O3-type NaCrS2: theory against experiment

Lattice constant c
- calculated, PBEsol: 19.24 Å
- calculated, r²SCAN: 19.28 Å
- calculated, PBE: 19.45 Å
- lab: 19.57 Å (F5_1)

Density
- calculated, PBEsol: 3.324 g/cm³
- calculated, r2SCAN+rVV10: 3.28 g/cm³
- calculated, PBE: 3.21 g/cm³
- calculated, r²SCAN: 3.23 g/cm³
- lab: 3.3 g/cm³ (caswellsilverite, calculated from cell, X-ray)

Curie-Weiss temperature
- calculated, r²SCAN: 147 K
- lab: 30 K
- lab: 37 K

Lattice constant a
- calculated, r²SCAN: 3.574 Å
- calculated, PBE: 3.588 Å
- calculated, PBEsol: 3.538 Å
- lab: 3.55 Å (caswellsilverite)
- lab: 3.534 Å (CsCl2I type)
- lab: 3.53 Å (α-NaFeO2 type, hexagonal axes)

Volume
- calculated, vdW-DF-cx: 17.68 Å³/atom
- calculated, r²SCAN: 17.86 Å³/atom
- calculated, LDA: 16.73 Å³/atom
- calculated, PBE: 18.07 Å³/atom
- calculated, SevenNet-l3i5 (machine-learned potential): 18.1 Å³/atom
- calculated, PW91: 18.06 Å³/atom
- calculated, SevenNet-0 (machine-learned potential): 18.14 Å³/atom
- calculated, PBEsol: 17.37 Å³/atom
- calculated, r2SCAN+rVV10: 17.62 Å³/atom
- calculated, MACE-MPA-0 (machine-learned potential): 18.24 Å³/atom
- calculated, PET-OMat-S (machine-learned potential): 18.08 Å³/atom
- lab: 17.67 Å³/atom (4 K, diffraction)
- lab: 17.77 Å³/atom (300 K, diffraction)